PBEsol predicts that CoCu2Sn2 (P3m1) (at 16 GPa) has a computed E_gap of 0.00 eV.

HSE06 gives rhombohedral KSbTe2 (R-3m) a computed E_gap of 1.17 eV.

r2SCAN+D3(BJ)-ATM gives La2Sc3P4As (Imm2) a computed E_gap of 0.00 eV.

HSE06+D3(BJ) gives VSn2S3Se3 (R3) (+1.2% biaxial strain in the (0001) plane) a computed E_gap of 0.00 eV.

HSEsol+SOC predicts that monoclinic Sc4PAsBi2 (P2/m) (at p = 1 GPa) has a computed E_gap of 0.00 eV.

TM predicts that monoclinic SrMgAg2Si2 (C2/m) has a computed E_gap of 0.00 eV.

LDA gives filled beta-cristobalite-type CsTaN2 (Fd-3m) a computed E_gap of 2.13 eV. When it is measured, the band gap is 2.2 eV (powder, diffuse reflectance).

PBEsol predicts that tetragonal Cu2InGaSe4 (I-4) (+2% strain along [110], no Poisson relaxation) has a computed E_gap of 0.00 eV.

HSEsol+SOC predicts that rhombohedral Zr2Mo3Cr (R-3m) has a computed E_gap of 0.00 eV.

PBEsol predicts that hexagonal TiAu5 (P-62m) (in the ScAu5 lattice) has a computed E_gap of 0.00 eV.

M06-2X gives monoclinic Ba2Cu2STeSe (Cm) (under biaxial strain of -1% in the (001) plane) a computed E_gap of 4.10 eV.

mTASK predicts that orthorhombic WP2 (tungsten diphosphide) (Cmc21) (under biaxial strain of -1% in the (100) plane) has a computed E_gap of 0.00 eV. Experimentally, unstrained WP2 (Cmc21) has a band gap of 0 eV (a metal, no gap).

r²SCAN gives tetragonal LaLuCu2O2S2 (P4mm) a computed E_gap of 1.70 eV.

rVV10 gives tetragonal Ca3AsBrCl2 (P4/mmm) a computed E_gap of 1.58 eV.

HISS gives Si7Ge9 (P3m1) (+1.6% uniaxial strain along [0001]) a computed E_gap of 0.95 eV.

HSE06 predicts that CaHg2Zn2Se5 (I-4m2) has a computed E_gap of 1.40 eV.

LAK gives Hf2CuAs4 (P-4m2) a computed E_gap of 0.00 eV.

HSE06 gives tetragonal InAl2N3 (I-4m2) (under biaxial strain of +1% in the (001) plane) a computed E_gap of 2.93 eV.

r²SCAN gives D03 Mn3Ga (remark: not the ground state) a computed E_gap of 0.00 eV. In experiments on Mn3Ga (tetragonal DO22, I4/mmm), the band gap is 0 eV (a metal, no gap).

r2SCAN+rVV10 predicts that GaPOS3 (P1) has a computed E_gap of 3.27 eV.

SCAN predicts that orthorhombic Rh2CdHg3 (Cmmm) (uniaxial strain ∥ [010]: +1.5%) has a computed E_gap of 0.00 eV.

HSE03 gives hexagonal InAg (P63/mmc) a computed E_gap of 0.00 eV.

r2SCAN+D3(BJ) gives tetragonal MgCdZn2S4 (I-4) a computed E_gap of 2.69 eV.

r2SCAN+rVV10 predicts that Zr2SnS5Se (P3m1) (at 2 GPa) has a computed E_gap of 0.69 eV.

HSE06 gives BeO (P42/mnm) a computed E_gap of 9.10 eV. In experiments on BeO (P63mc), the band gap is 10.59 eV (ground-state structure, not zinc-blende).

PBEsol predicts that trigonal Ba2SrO3 (P-3m1) has a computed E_gap of 2.23 eV.

HSE06 gives sphalerite zinc telluride (applied [001]–[110] shear of +2.25%) a computed E_gap of 2.15 eV. Measurements on unstrained ZnTe (F-43m) find a band gap of 2.26 eV.

WC gives orthorhombic PtGe2 (platinum digermanide) (Pnnm) a computed E_gap of 0.00 eV. Experiment gives it a band gap of 0 eV (metallic, no gap).

PBEsol+DMFT gives orthorhombic NbAuZn2 (Cmmm) a computed E_gap of 0.00 eV.

HISS predicts that orthorhombic Tl2SCl6 (Immm) has a computed E_gap of 3.22 eV.

rev-vdW-DF2 gives rhombohedral In2Al2As3Sb (R3m) a computed E_gap of 0.00 eV.

RS-DDH gives monoclinic LuNbO4 (lutetium niobate) (P21/c) a computed E_gap of 3.90 eV.